Simulation summary

Calculations on SrZnNi(PO4)2 [P-1] with r2SCAN+U (remark: without LO-TO splitting) yield a highest optical phonon frequency at Γ of 1163 cm^-1.
With r²SCAN, we obtain for AlPO$_4$ [I$\bar{4}$] (remark: without LO-TO splitting) a highest optical phonon frequency at Γ of 1117 cm^-1.
Calculations on AgAu2O4 [I41/a] with r²SCAN (remark: without LO-TO splitting) yield a highest optical phonon frequency at Γ of 622 cm^-1.
Calculations on Ta$_2$Bi$_2$SrO$_9$ [Cmc2$_1$] with r2SCAN+rVV10 (remark: without LO-TO splitting) yield a highest optical phonon frequency at Γ of 952 cm^-1.
With r²SCAN, we obtain for CuZnPtO4 [Imma] (remark: without LO-TO splitting) a highest optical phonon frequency at Γ of 641 cm^-1.
Calculations on BaYGaS4 [P21/m] with r2SCAN+rVV10 (remark: has imaginary modes; without LO-TO splitting) yield a highest optical phonon frequency at Γ of 404 cm^-1.
With r2SCAN+rVV10, we obtain for BiSr$_4$PO [I4mm] (remark: without LO-TO splitting) a highest optical phonon frequency at Γ of 331 cm^-1.
With r2SCAN+rVV10, we obtain for C10H12CdN4O4 [P-1] (remark: without LO-TO splitting) a highest optical phonon frequency at Γ of 3245 cm^-1.
With r2SCAN+rVV10, we obtain for ErHCl [R$\bar{3}$m] (remark: without LO-TO splitting) a highest optical phonon frequency at Γ of 1161 cm^-1.
Calculations on Ga$_4$Se$_3$S [P6$_3$mc] with r2SCAN+rVV10 (remark: without LO-TO splitting) yield a highest optical phonon frequency at Γ of 334 cm^-1. Experimentally, Ga4Se3S (alloy, P-6m2) has a highest zone-centre phonon of 324.9 cm⁻¹ (300 K, Raman scattering).
With r²SCAN, we obtain for Ru$_2$SrP$_2$ [I4/mmm] (remark: without LO-TO splitting) a highest optical phonon frequency at Γ of 387 cm^-1.
With r²SCAN, we obtain for CuO [P4$_2$/mmc] (remark: without LO-TO splitting) a highest optical phonon frequency at Γ of 616 cm^-1. In experiments on CuO (monoclinic (tenorite), C2/c), the highest zone-centre phonon is 625 cm⁻¹ (powder, 300 K, Raman spectroscopy).
With r²SCAN, we obtain for RhSbO$_4$ [P2$_1$/c] (remark: without LO-TO splitting) a highest optical phonon frequency at Γ of 768 cm^-1.
With r²SCAN, we obtain for MAX-phase GaNb$_2$C (remark: without LO-TO splitting) a highest optical phonon frequency at Γ of 632 cm^-1.
With r²SCAN, we obtain for HfGeSe [P4/nmm] (remark: without LO-TO splitting) a highest optical phonon frequency at Γ of 220 cm^-1.
Calculations on Ti$_7$MnSr$_7$BaO$_{24}$ [R3m] with r2SCAN+U (remark: without LO-TO splitting) yield a highest optical phonon frequency at Γ of 835 cm^-1.
Calculations on ZnNi$_2$O$_5$ [C2/m] with r2SCAN+U (remark: has imaginary modes; without LO-TO splitting) yield a highest optical phonon frequency at Γ of 1171 cm^-1.
Calculations on Au$_6$K$_4$S$_5$ [P$\bar{6}$2c] with r2SCAN+rVV10 (remark: without LO-TO splitting) yield a highest optical phonon frequency at Γ of 360 cm^-1.
Calculations on Fe$_2$GdBaO$_5$ [Pmma] with r2SCAN+U (remark: without LO-TO splitting) yield a highest optical phonon frequency at Γ of 643 cm^-1.
With r²SCAN, we obtain for G-phase Ni$_{16}$Ta$_6$Si$_7$ (remark: without LO-TO splitting) a highest optical phonon frequency at Γ of 459 cm^-1.
With r²SCAN, we obtain for Er$_2$OS$_2$ [P2$_1$/c] (remark: without LO-TO splitting) a highest optical phonon frequency at Γ of 538 cm^-1.
Calculations on NbAg$_2$F$_8$ [C2/m] with r2SCAN+rVV10 (remark: has imaginary modes; without LO-TO splitting) yield a highest optical phonon frequency at Γ of 677 cm^-1.
Calculations on GaZn$_2$AgS$_4$ [I$\bar{4}$2m] with r²SCAN (remark: without LO-TO splitting) yield a highest optical phonon frequency at Γ of 361 cm^-1.
Calculations on Mn$_2$K$_3$F$_7$ [I4/mmm] with r2SCAN+U (remark: without LO-TO splitting) yield a highest optical phonon frequency at Γ of 431 cm^-1.